Simulation summary

Within PBE, GaScN2 [P3m1] (on the lattice of ScInN2) (remark: without LO-TO splitting) is found to have a top optical phonon of 514 cm-1.

Pd3PtGe2Si2 [Pm] was studied in PET-MAD-S 1.6 (machine-learned potential) (remark: without LO-TO splitting), where its top optical phonon equals 338 cm-1.

Within MACE-MPA-0 (machine-learned potential), zinc-blende SiGe [F-43m] (remark: without LO-TO splitting) is found to have a top optical phonon of 316 cm-1. Measurements on Si0.5Ge0.5 (diamond-type random alloy, Fd-3m) find a highest zone-centre phonon of 490 cm⁻¹ (film, 300 K, Raman scattering).

Within PBEsol, In3AlP4 [P-43m] (remark: without LO-TO splitting) is found to have a top optical phonon of 394 cm-1.

Within r2SCAN, SrKCO3F [P-6m2] (remark: without LO-TO splitting) is found to have a top optical phonon of 1442 cm-1.

Within GFN1-xTB (tight binding), SbAl3P3As [Pmm2] (remark: without LO-TO splitting) is found to have a top optical phonon of 410 cm-1.

InCuAgRu [Pmmm] was studied in SevenNet-0 (machine-learned potential) (remark: without LO-TO splitting), where its top optical phonon equals 195 cm-1.

Within PBE, WSiC2 [P6_3mc] (+3% biaxial strain in the (0001) plane, other dimensions held) (remark: without LO-TO splitting) is found to have a top optical phonon of 681 cm-1.

Within SevenNet-0+D3(BJ) (machine-learned potential), NbAlBa2O6 [Fm-3m] (remark: without LO-TO splitting) is found to have a top optical phonon of 748 cm-1.

Within PET-OMat-S (machine-learned potential), MoTiGe [P-62m] (remark: without LO-TO splitting) is found to have a top optical phonon of 301 cm-1.

InLi [Pm-3m] was studied in MACE-MPA-0 (machine-learned potential) (remark: without LO-TO splitting), where its top optical phonon equals 281 cm-1.

Within MACE-MPA-0+D3(BJ) (machine-learned potential), zinc-blende HgSe [F-43m] (remark: without LO-TO splitting) is found to have a top optical phonon of 116 cm-1. In experiments on it, the highest zone-centre phonon is 133 cm⁻¹ (90 K, Raman scattering).

SiGeC2 [P-6m2] (-2.25% biaxial strain in the (10-10) plane, other dimensions held) was studied in rev-vdW-DF2 (remark: without LO-TO splitting), where its top optical phonon equals 955 cm-1.

Within PBEsol, TaGe [F-43m] (remark: without LO-TO splitting) is found to have a top optical phonon of 239 cm-1.

Within SevenNet-0 (machine-learned potential), NiCo2RuSi8 [Cm] (remark: doubtful: it relaxed to a cell whose proportions differ from the given one's by over 8%; without LO-TO splitting) is found to have a top optical phonon of 373 cm-1.

ZrTiS4 [P-3m1] (+2.4% biaxial strain in the (0001) plane, other dimensions held) was studied in MACE-MPA-0+D3(BJ) (machine-learned potential) (remark: without LO-TO splitting), where its top optical phonon equals 325 cm-1.

Within MACE-MPA-0 (machine-learned potential), InGaBi2S6 [P-6m2] (remark: without LO-TO splitting) is found to have a top optical phonon of 320 cm-1.

WTi [Cmmm] was studied in PET-MAD-S 1.6 (machine-learned potential) (remark: without LO-TO splitting), where its top optical phonon equals 228 cm-1.

zinc-blende CdTe (-1% uniaxial strain along [001]) was studied in r2SCAN (remark: without LO-TO splitting), where its top optical phonon equals 137 cm-1. Experimentally, unstrained CdTe (F-43m) has a highest zone-centre phonon of 141 cm⁻¹ (Raman scattering).

HgCdSe2 [P3m1] (+4.5% shear strain between [1-100] and [0001]) was studied in PET-OMAD-S+D3(BJ) (machine-learned potential) (remark: without LO-TO splitting), where its top optical phonon equals 192 cm-1.

InBaO2I [Cmcm] was studied in PBE+D4 (remark: without LO-TO splitting), where its top optical phonon equals 527 cm-1.

Within PET-OMat-S (machine-learned potential), SnS2 [Fd-3m] (remark: without LO-TO splitting) is found to have a top optical phonon of 306 cm-1. In experiments on SnS2 (P-3m1), the highest zone-centre phonon is 339 cm⁻¹ (single crystal, room-temperature far-infrared reflectivity).

Within PBEsol, Sn2ZnMgO6 [R3] (remark: without LO-TO splitting) is found to have a top optical phonon of 610 cm-1.

Within RPBE, SnSiO4 [Cmmm] (remark: without LO-TO splitting) is found to have a top optical phonon of 783 cm-1.

WP [P-6m2] was studied in PBEsol (remark: without LO-TO splitting), where its top optical phonon equals 405 cm-1.

NbHf3O8 [C222] was studied in SevenNet-l3i5 (machine-learned potential) (remark: without LO-TO splitting), where its top optical phonon equals 756 cm-1.

Within PET-OMat-S (machine-learned potential), Ni3Co3FeHf [P4mm] (remark: without LO-TO splitting) is found to have a top optical phonon of 264 cm-1.

Within GFN1-xTB (tight binding), wurtzite GaAs (+1.2% uniaxial strain along [11-20]) (remark: without LO-TO splitting) is found to have a top optical phonon of 214 cm-1. As measured, GaAs (P63mc) has a highest zone-centre phonon of 267 cm⁻¹ (nanostructure, Raman scattering at room temperature).

A nanosheet of ZrSSe was studied in PET-MAD-S 1.6 (machine-learned potential) (remark: without LO-TO splitting), where its top optical phonon equals 318 cm-1.

hcp Fe [P63/mmc] (+0.75% biaxial strain in the (10-10) plane) was studied in EAM (force field) (remark: without LO-TO splitting), where its top optical phonon equals 254 cm-1.

Within PBE, CO2 [P4_32_12] (remark: without LO-TO splitting) is found to have a top optical phonon of 1214 cm-1. As measured, CO2 (alpha-CO2 (cubic), Pa-3) has a highest zone-centre phonon of 2344 cm⁻¹ (film, 65 K, infrared transmission spectroscopy).

HfRb2F6 [P-3m1] was studied in PBE (remark: without LO-TO splitting), where its top optical phonon equals 570 cm-1.